Simulation summary

FeIr7 (I4/mmm, No. 139), manganese incorporated on the iron sublattice (MnFe), 1 out of 4 by HSE (remark: doubtful) -> net magnetic moment of the simulation cell (spin only) 0.800 μ_B
stannite copper cadmium germanium selenide, rhodium incorporated on the cadmium sublattice (RhCd), 1 out of 5 by r²SCAN -> substitutional energy 1.86 eV
ordered Hf0.8Ti0.2N (I4/m, No. 87), (100) face, 14.1 Å slab by HSE -> calculated bandgap 0.00 eV
C3Cr2NTi2 (R-3m, No. 166), (11-20) face, 7.3 Å slab by HISS -> electronic DOS in a window of about ±0.2 eV centered on the Fermi energy 0.172 states/eV per atom
Ag5Al4 (I4/mmm, No. 139) by HSE -> electronic DOS in a window of about ±0.2 eV centered on the Fermi energy 0.280 states/eV per atom
GeI4Pb (C2/m, No. 12), sheet, N = 4 layers by rVV10 -> calculated bandgap 1.99 eV
AgSbSn2 (R-3m, No. 166), (11-20) face, 6.3 Å slab by r²SCAN (remark: doubtful: the cell's symmetry or starting geometry may have kept it from a lower structure) -> WF 4.18 eV
Mg2CoH5 (P4/nmm), Fe substituting for Co, 1 in 8 by GGA-PBEsol (remark: doubtful: the moment doesn't fit the electron count, so bands are partly filled on this k-mesh) -> calculated energy gap between occupied and unoccupied states 0.000 eV
AlAu5Mn (P4/mmm, No. 123) by LDA -> electronic DOS in a window of about ±0.4 eV centered on the Fermi energy 0.444 states/eV per atom, spin polarization near the Fermi level -26.32 %, largest single-site spin moment (m_max) 4.075 μ_B
ordered W1.5Mo1.5Al (R32, No. 155) by r²SCAN -> electronic DOS in a window of about ±0.2 eV centered on the Fermi energy 0.426 states/eV per atom
I6KMnSb (P312, No. 149), (11-20) face, 3.8 Å slab by HSE (remark: doubtful: the result may have an error that comes from the set-up or the analysis) -> largest single-site spin moment (m_max) 4.598 μ_B
barium triselenide (Cmcm, No. 63), sulfur incorporated on the selenium sublattice (SSe) (4-fold site), with 4.17% sulfur by HSE -> calculated max. energy gap near EF 1.195 eV, calculated energy gap between occupied and unoccupied states 1.195 eV; vs experiment: undoped BaSe3 (P-421m): band gap = 1.6 eV (powder, optical absorption edge)